DFT-PBEsol gives tantalum titanium oxide (TaTiO4) (Cmmm) a volume of 11.1 Å³ per atom.
revTPSS predicts that Cd2SeTe (P-4m2) (remark: doubtful: it includes the strain energy of another functional's geometry) has an energy relative to the Cm structure of -0.69 meV/atom.
revPBE gives LiCdP (F-43m) (on the lattice of LiZnP) a hole mass (harmonic mean over directions) of 0.210 m_e.
DFT-PBEsol gives tantalum platinum silicide (TaPt2Si3) (Pmc2_1) (remark: doubtful: it includes the strain energy of another functional's geometry) a formation energy of -0.68 eV per atom.
rev-vdW-DF2 gives 2H-WTe2 a volume of 25.5 Å³ per atom.
PET-OMAD-S (machine-learned potential) predicts that the La-Sn compound La5Sn3 (P6_3/mcm) has a volume of 32.2 Å³ per atom.
DFT-PBE gives Al2WMo (C2/m) (-1% biaxial strain in the (001) plane) a density of states within about 0.2 eV of the Fermi level of 0.533 states/eV per atom and a mean Fermi velocity of 6.454 10⁵ m/s.
DFT-PBEsol predicts that Zr2SiGeO8 (Pmmm) has a volume of 10.9 Å³ per atom.
PET-MAD-S 1.6 (machine-learned potential) predicts that HfSiTe (P4/nmm) has a lowest optical phonon at the zone centre (negative if imaginary) of 64.39 cm⁻¹.
DFT-PBEsol predicts that ordered Na0.8Li0.2Br (I4/mmm) has a lowest optical phonon at the zone centre (negative if imaginary) of 31.46 cm⁻¹.
GFN1-xTB (tight binding) predicts that BN (Fmm2) (-2.4% strain applied along the [100] axis) has a lowest optical phonon at the zone centre (negative if imaginary) of 624.4 cm⁻¹.
HSEsol gives niobium vanadium oxide (NbV3O8) (C2/m) a magnetic moment of 0.33 μB per atom.
MS2 predicts that Li2MgPb (Fm-3m) has a density of states within about 0.2 eV of the Fermi level of 0.251 states/eV per atom and a mean Fermi velocity of 8.678 10⁵ m/s.
PET-OMat-S (machine-learned potential) predicts that the Mn-Fe-Pt-Ni compound Mn2Fe2PtNi5 (P4mm) has a shear modulus (Hill average) of 67.24 GPa, a Young's modulus (Hill average) of 177.2 GPa, an elastic constant C11 of 261.7 GPa, an elastic constant C12 of 69.44 GPa, an elastic constant C13 of 146.9 GPa and an elastic constant C33 of 217.1 GPa.
PET-OMat-S (machine-learned potential) gives the Ta-Rh-Ir-Co compound TaRhIrCo (Pmmm) (remark: without LO-TO splitting) a highest zone-center phonon of 217 cm⁻¹.
PBE+U gives iron aluminum oxide (FeAl3O6) (Pc) a magnetic moment of 0.00 μB per atom.
PBE+U predicts that Li4MnTe3O12 (P2) has a magnetic moment of 0.15 μB per atom.
SevenNet-0 (machine-learned potential) predicts that the Cu-Au-Sn compound Cu5AuSn2 (Amm2) has a volume of 15.4 Å³ per atom.
DFT-PBE predicts that the Co-Ag compound CoAg (P6_3/mmc) (magnetic moments reversed on every other (0001) plane) has a density of states within about 0.4 eV of the Fermi level of 1.194 states/eV per atom, a largest spin moment on one atom of 1.852 μB and an energy relative to the ferromagnetic start of 21.54 meV per Co atom.
Experimentally, NiGe (Pnma) has a = 5.381, b = 3.428, c = 5.811 Å (diffraction, on the paper's own axes). DFT-PBE gives orthorhombic NiGe (Pnma) a lattice constant a of 5.401 Å, a lattice constant b of 3.478 Å, a lattice constant c of 5.849 Å, a density of 7.938 g/cm³, a mean distance to the nearest neighbour of 2.355 Å and a shortest distance from Ni to its first shell of neighbours of 2.355 Å.
SevenNet-l3i5 (machine-learned potential) gives NiZrO3 (R3c) a volume of 11.7 Å³ per atom.
DFT-PBEsol predicts that hafnium zirconium tantalum oxide (HfZr2TaO8) (P-4m2) ((100) in-plane biaxial strain of -2%) has a lattice constant c of 9.994 Å, a density of 8.788 g/cm³, a mean distance to the nearest neighbour of 2.071 Å, a shortest distance from Zr to its first shell of neighbours of 2.067 Å, a longest distance from Zr to its first shell of neighbours of 2.325 Å and a strain normal to the (100) plane of 1.571 %.
MACE-MPA-0 (machine-learned potential) gives Ga6NP2As3 (P3m1) a volume of 20.7 Å³ per atom.
PET-OMat-S (machine-learned potential) gives PtAg2Au3 (P4mm) a lowest optical phonon at the zone centre (negative if imaginary) of 35.48 cm⁻¹.
DFT-HSE06 gives tetragonal perovskite PbTiO3 ((100) in-plane biaxial strain of +1.2%) (remark: doubtful: it includes the strain energy of another functional's geometry) an energy relative to the unstrained cell of -0.625 meV/atom.
PBE+U predicts that calcium nickel aluminum oxide (Ca2NiAlO5) (Ima2) has a volume of 12.0 Å³ per atom.
DFT (LDA) gives vanadium sulfide (V2S5) (P2/m) (pressurized to 1.5 GPa) (remark: doubtful: it includes the strain energy of another functional's geometry) an enthalpy relative to the I4/mmm structure of -181.1 meV/atom.
DFT-PBE gives ZnSiO3 (C2/m) ((010) in-plane biaxial strain of -1.6%) an energy relative to the unstrained cell of 6.392 meV/atom and a mean in-plane stress, positive in tension of -6.384 GPa.
In the lab, SnO2 (rutile, P42/mnm) shows a formation enthalpy of -138.8 kcal/mol, or -2.006 eV/atom. DFT-r2SCAN predicts that tin oxide (SnO2) (P3_221) has a formation energy of -1.47 eV per atom.
PET-OMAD-S+D3(BJ) (machine-learned potential) predicts that epsilon-InSe ((0001) in-plane biaxial strain of -1.6%) has an energy relative to the unstrained cell of 3.739 meV/atom and a mean in-plane stress, positive in tension of -1.394 GPa.
DFT-PBE gives Zr2TiMoSi8 (P2) (-1% uniaxial strain along [100]) a density of states within about 0.4 eV of the Fermi level of 0.328 states/eV per atom, an energy relative to the unstrained cell of 1.016 meV/atom and a uniaxial stress, positive in tension of -2.146 GPa.
DFT-PBE gives a freestanding sheet of tungsten rhenium oxide (WReO6) (remark: doubtful) a density of states within about 0.2 eV of the Fermi level of 0.250 states/eV per atom.